First-principles data

Bi1 Cl1 Nb1 (P3m1, trigonal) by rev-vdW-DF2 → volume 23.4 Å³ per atom
Pd1 Si1 W1 (Pnma, orthorhombic) by PET-MAD-S 1.6 (machine-learned potential) (remark: doubtful: it relaxed to a cell whose proportions differ from the given one's by over 8%) → volume 14.6 Å³ per atom
Cd1 O2 Sn1 (P4mm, tetragonal) by SevenNet-l3i5+D3(BJ) (machine-learned potential) (remark: doubtful: it relaxed to a cell whose proportions differ from the given one's by over 8%) → volume 16.0 Å³ per atom
Zn2SeTe (P3m1), at 4 GPa by MACE-MPA-0 (machine-learned potential) → volume 24.9 Å³ per atom
cubic RbPbBr3 (Pm-3m) by revPBE+D3(BJ) → volume 41.7 Å³ per atom
Al1 O6 Sc3 (Cm, monoclinic) by MACE-MPA-0+D3(BJ) (machine-learned potential) → volume 11.3 Å³ per atom
S3 W1 (P6/mmm, hexagonal), under 4 GPa by GFN1-xTB (tight binding) → volume 26.4 Å³ per atom
Al1 Cd3 (P4/mmm, tetragonal) by DFT (PBE) → volume 21.4 Å³ per atom
TaIrTe4 (Pmn21), -1% biaxial strain in the (001) plane by MACE-MPA-0+D3(BJ) (machine-learned potential) → volume 25.5 Å³ per atom
Cu4 S4 Ti1 (I-42m, tetragonal), biaxial ε∥ = -1.5%, (001) plane by PET-OMAD-S+D3(BJ) (machine-learned potential) → volume 15.9 Å³ per atom
C1 Ge3 Si4 (P-43m, cubic) by PET-OMat-S (machine-learned potential) → volume 18.4 Å³ per atom
Ag2 Ge1 Mg1 Te4 (I-4, tetragonal) by PET-MAD-S 1.6 (machine-learned potential) → volume 31.9 Å³ per atom
Ni1 Si1 (Pmmn, orthorhombic) by DFT (PBE) → volume 11.7 Å³ per atom [measured: Ni1 Si1 (Pnma): volume 12.10 Å³/atom (diffraction)]
β-SiC, biaxial ε∥ = +1%, (111) plane by rSCAN → volume 10.5 Å³ per atom [measured: unstrained SiC (F-43m): volume 10.35 Å³/atom (diffraction)]
S10 Ta3 V1 (P4mm, tetragonal) by DFT (PBE) → volume 33.3 Å³ per atom
FeCo2Sn3 (Cmmm), +1% uniaxial strain along [100] by PET-OMat-S (machine-learned potential) → volume 17.7 Å³ per atom